Crystal  Symmetry  System  Theory  Remark  Result  experiment
wurtzite aluminum nitride  P63mc  (11-20) face, 4.7 Å thick film  GGA-PBEsol  doubtful: it includes the strain energy of another functional's geometry  surface energy γ 2.46 J/m2  -
trigonal tellurium  -  (0001) face, 11.9 Å thick film  GGA-PBEsol  -  valence band maximum below the vacuum level 5.22 eV  Te (P3121): ionisation energy = 4.9 eV (photoemission threshold)
bismuth selenide  Pnma  -  PBEsol+D3  doubtful: it includes the strain energy of another functional's geometry  ΔE_f -0.39 eV/atom  Bi2Se3 (tetradymite type, R-3m): formation enthalpy = -140 kJ/mol (273 K)
SnGeO4  P-421m  (100) face, 4.6 Å thick film  GGA-PBEsol  -  E_vac − E_CBM 5.88 eV  -
Ca4CTeI2  C2/m  (010) surface, 6.2 Å film  GGA-PBEsol  doubtful: it includes the strain energy of another functional's geometry  surface energy γ 0.60 J/m2  -
lithium iodate  P3  Sn_I center, site fraction 1/6  GGA-PBEsol  -  total spin moment per cell 0.998 μB; largest local spin magnetic moment μ_spin 0.105 μB  -
silicon carbide  C2/m  (100) face, 5.0 Å thick film  r²SCAN  -  average nearest-neighbor distance 1.687 Å; vertical distance between the film's topmost and bottommost nuclei 3.294 Å; minimum distance between any two atoms 1.505 Å  -
Si2GeSn  R3m  (11-20) face, hydrogen-terminated film, 4.1 Å thick  HSE  -  calculated min. direct gap 2.742 eV  -
2H-copper scandium oxide  P63/mmc  (11-20) face, 6.4 Å thick film  GGA-PBEsol  -  valence band maximum below the vacuum level 4.41 eV  -
ZrTiC2  R-3m  Hf substituting for Zr, 1 in 7  GGA-PBEsol  doubtful: it includes the strain energy of another functional's geometry  energy of substitution -0.22 eV  -
cubic rubidium selenide  -  (110) face, 23.0 Å thick film  GGA-PBE  -  surface energy γ 0.21 J/m2  -
BiSbSTe2  -  As_Te center (next to 3 Sb) in a sheet, 12.5% As doping  HSE  doubtful: the k-mesh, or the interpolation on it, may be too coarse  WF 5.37 eV  -
aluminum monoxycarbide  P-6m2  (11-20) face, 6.9 Å thick film  HSE06@PBE  -  calculated min. direct gap 3.598 eV  -
K5Cl3Br2  Immm  -  GGA-PBEsol  doubtful  hole eff. mass (directional harmonic avg.) 1.833 m₀  -
In3GaP4  Cm  V_In^0 center (site 1 of 3), 32-atom host supercell  LAK  doubtful: the moment doesn't fit the electron count, so bands are partly filled on this k-mesh  calculated largest energy gap near the Fermi level 0.582 eV; calculated electronic gap between occupied and empty levels 0.000 eV  In0.75Ga0.25P (P63mc): band gap = 1.6 eV (nanostructure, 10 K, photoluminescence assigned to band-to-band emission)
nickel monoaluminide  R-3m  (10-10) face, 4.7 Å thick film  EAM (force field)  -  surface energy γ 1.83 J/m2  -
In2GaAlSbAs3  Cm  -  PET-OMAD-S (machine-learned potential)  -  G_VRH 27.45 GPa; aggregate Young's modulus Y (VRH) 70.51 GPa; highest Gamma-point phonon wavenumber of the calculated cell 347.4 cm^-1; ΔH_mix relative to In2GaAlSb4 (R3m) and In2GaAlAs4 (R3m) -0.648 meV/atom; ν_VRH 0.284; empirical Vickers hardness estimate 4.146 GPa  -
MgScZr6Si8  C2  -  r²SCAN  doubtful: it includes the strain energy of another functional's geometry  ΔE_f -0.82 eV/atom  -
CaCd2C3N6  C2/m  -  PBE0@PBE  -  calculated min. direct gap 4.778 eV  -
Ga2AlP2As  P3m1  Si_Al center, site fraction 1/4  LAK  doubtful: it includes the strain energy of another functional's geometry  energy of substitution 2.21 eV  -
wurtzite zinc selenide  P63mc  (10-10) face, 10.4 Å thick film  LDA  -  calculated min. direct gap 1.607 eV  bulk ZnSe (wurtzite, P63mc): band gap = 2.8 eV (300 K, direct)
MoReNi4  C2/m  (100) face, 15.3 Å thick film  GGA-PBE  -  average nearest-neighbor distance 2.521 Å; vertical distance between the film's topmost and bottommost nuclei 13.84 Å; minimum distance between any two atoms 2.493 Å  -
CsBSe3  P21/c  (001) surface, 12.2 Å film  PBE+D3(BJ)  -  E_vac − E_CBM 2.79 eV  -
K2AgBi  Cmcm  -  PBE+D3(BJ)  -  ΔE_f -0.32 eV/atom  -
Ba2Ti2S5O  I4/mmm  -  GGA-PBEsol  doubtful: the cell and its end members may not have kept one structure  ΔH_mix relative to BaTiO3 (Pm-3m) and BaTiS3 (Pm-3m) 32.91 meV/atom  -
AuNiSb2  P-3m1  -  PET-OMat-S (machine-learned potential)  -  G_VRH 29.56 GPa; aggregate Young's modulus Y (VRH) 80.14 GPa; single-crystal elastic constant C11 133.7 GPa; single-crystal elastic constant C12 68.50 GPa; single-crystal elastic constant C13 66.86 GPa; single-crystal elastic constant C33 162.1 GPa  -
CdI2-type MgI2  P-3m1  -  PET-OMAD-S+D3(BJ) (machine-learned potential)  -  volume 31.0 A^3/atom  volume = 34.18 Å³/atom (150 K, diffraction)
GaAl2PAs2  P3m1  (11-20) face, 7.9 Å thick film  PBE0@PBE  -  calculated min. direct gap 2.771 eV  -
GaAl2AsSb2  P3m1  (11-20) face, 6.4 Å thick film  GGA-PBE  -  valence band maximum below the vacuum level 4.95 eV  -
LiNbO3-type magnesium metasilicate  -  (11-20) face, 4.9 Å thick film  GGA-PBEsol  -  valence band maximum below the vacuum level 6.43 eV  -
Pt3Au  C2/c  (001) face, 4.6 Å thick film  GGA-PBE  doubtful  electronic density of states near the Fermi level (within about 0.2 eV) 1.423 states/eV per atom  -
K2Au2GeSe4  -  thin film exposing the (010) face, approximately 10 Å thick, indexed in the unit cell of the ordered structure  r²SCAN  -  valence band maximum below the vacuum level 5.33 eV  -